[MS-PBEl] Ti2WAl [P4/mmm]: V/N = 16 Å3/atom
[r2SCAN] Zn6S5Te [Cm], -1% uniaxial strain along [010]: strain energy = 0.609 meV per atom, uniaxial stress (+ tensile, − compressive) = -0.937 GPa
[PBEsol] CsBrF2 [R-3m], +0.75% biaxial strain in the (0001) plane: calculated band gap = 3.1 eV
[r2SCAN] Ga4AlNAs4 [R3m]: mass per unit volume = 5.054 g/cc, mean nearest-neighbour (NN) spacing = 2.287 Å, unit cell dimension a = 3.873 Å, c lattice constant = 47.00 Å, mean bond length between the N site and its 4 nearest neighbours = 2.187 Å
[r2SCAN] VPd7 [I4/mmm], +1% uniaxial strain along [110]: V/N = 15 Å3/atom
[G0W0+BSE] Be4SO7 [F-43m]: binding energy E_b of the lowest-energy direct exciton = 0.539 eV, n(589 nm) with excitonic effects = 1.722
[SOGGA] MnCo [Pmma], at 8 GPa: lowest ω_opt(Γ) (< 0 if imaginary) = 169.0 1/cm
[r2SCAN] Ca2MnI6 [P-31m]: calculated band gap = 2.8 eV
[HSE06] Mo [Im-3m], +3% uniaxial strain along [001]: N(E) within ~0.2 eV of E_F = 0.452 states/eV per atom, mean Fermi velocity ⟨v_F⟩ = 9.491 10⁵ m/s
[r2SCAN] ordered Sn0.5Si0.125Ge0.375 [P3m1]: N(E) within ~0.2 eV of E_F = 0.014 states/eV per atom
[r2SCAN+D4+SOC] Ca3NAs [P6_3/mmc]: V/N = 22 Å3/atom [experiment: Ca3NAs (Pnma): volume = 21.54 Å³/atom (diffraction)]
[HSE06] L12 Fe3Pt [Pm-3m], +3% biaxial strain in the (111) plane: magnetic moment per atom = 2.4 μB per atom [experiment: unstrained Fe0.75Pt0.25 (Pm-3m): saturation moment per atom = 2.15 μB]